HSE06 gives BeSe (P63mc) a formation energy per atom of -0.94 eV atom⁻¹. r2SCAN predicts that K2 O6 Ta1 W1 (Fm-3m) has a formation energy per atom of -2.62 eV atom⁻¹. r²SCAN+rVV10 predicts that KCdCl3 (Pnma) has a formation energy per atom of -1.80 eV atom⁻¹. In the lab, KCdCl3 (Pnma) shows a formation enthalpy of -844.7 kJ/mol (298 K, quoted from Glushko's handbook). r2SCAN gives Mo1 Na1 O3 (P-1) a formation energy per atom of -2.11 eV atom⁻¹. r2SCAN gives Pb3 Ti5 (Cmcm) a formation energy per atom of -0.10 eV atom⁻¹. r²SCAN+U gives Hf1 Na2 Ni1 O4 (P2/c) a formation energy per atom of -2.48 eV atom⁻¹. r2SCAN predicts that Al4 Cu1 Si1 W2 (P-4m2) has a formation energy per atom of -0.10 eV atom⁻¹. r²SCAN+rVV10 predicts that As1 Hg1 Li1 S4 (I-4) has a formation energy per atom of -0.42 eV atom⁻¹. r2SCAN predicts that Cu1 O4 Sc1 Zn2 (P-3m1) has a formation energy per atom of -2.11 eV atom⁻¹. r2SCAN predicts that SrPt2B2C (I4/mmm) has a formation energy per atom of -0.56 eV atom⁻¹. r²SCAN+rVV10 predicts that La4 S1 Se3 (Pm-3m) has a formation energy per atom of -2.31 eV atom⁻¹. r2SCAN predicts that Cu2Ta4O11 (C2/c) has a formation energy per atom of -2.60 eV atom⁻¹. r²SCAN+rVV10 predicts that K1 Se1 Tl1 (Pnma) has a formation energy per atom of -0.88 eV atom⁻¹. r2SCAN predicts that B1 O3 W1 (R-3c) has a formation energy per atom of -1.89 eV atom⁻¹. r2SCAN predicts that H-LaBO3 has a formation energy per atom of -3.33 eV atom⁻¹. r²SCAN+rVV10 predicts that Au1 I1 (F-43m) has a formation energy per atom of 0.16 eV atom⁻¹. In the lab, Au1 I1 (P42/ncm) shows a formation enthalpy of 0.2 kcal/mol, or 0.0043 eV/atom (298 K). r2SCAN predicts that Ga5 Sc3 (Pnma) has a formation energy per atom of -0.66 eV atom⁻¹. r2SCAN gives Fe8NiPd3 (P4/mmm) a formation energy per atom of -0.03 eV atom⁻¹. PBEsol gives Rh2 Te1 (Pnma) a formation energy per atom of -0.15 eV atom⁻¹. r2SCAN gives Mg2 Ni1 Zn1 (Fm-3m) a formation energy per atom of -0.09 eV atom⁻¹. r²SCAN+rVV10 predicts that K3V5O14 (P-1) has a formation energy per atom of -2.53 eV atom⁻¹. r²SCAN+rVV10 gives Cd1 Cu2 Mg2 Te4 (P-3m1) a formation energy per atom of -0.50 eV atom⁻¹. r2SCAN predicts that Ga1 Ge1 P1 (P3m1) has a formation energy per atom of -0.31 eV atom⁻¹. r2SCAN predicts that L11 PtAg has a formation energy per atom of -0.08 eV atom⁻¹.